Computed values

At the DFT-PBEsol level, Cu4ZnCdGe2Te8 (C2) shows a volume of 27.4 Å³/atom.
At the GAM level, PdAsN (P213) shows a volume of 14.9 Å³/atom.
At the rev-vdW-DF2 level, SnGeSe2S (P21) shows a volume of 26.5 Å³/atom.
At the DFT-PBEsol level, Ga2Te5 (I4/m) shows a volume of 30.1 Å³/atom.
According to DFT-r2SCAN, La2Pt2PAsO2 (P4mm) has a volume of 18.4 Å³/atom.
At the PET-OMat-S (machine-learned potential) level, VRu4Si3 (P4/mmm) shows a volume of 12.9 Å³/atom.
According to DFT-PBEsol, Zn6S5Te (C2) has a volume of 20.5 Å³/atom.
At the SCAN+rVV10 level, YAuSi (Cmc21) shows a volume of 20.3 Å³/atom. Experimentally, YAuSi (P63mc) has a volume of 20.03 Å³/atom (diffraction).
At the DFT-HSE06 level, PbZrO3 (R-3c) shows a volume of 14.1 Å³/atom. In the lab, PbZrO3 (Pbam) shows a volume of 14.25 Å³/atom (300 K, diffraction).
At the DFT-PBEsol level, RbKMgH4 (I4mm) shows a volume of 16.2 Å³/atom.
At the MACE-MPA-0 (machine-learned potential) level, CoNbGe2 (P4/nmm) shows a volume of 15.0 Å³/atom.
According to DFT-r2SCAN, SrMgAgZn (R3m) has a volume of 25.9 Å³/atom.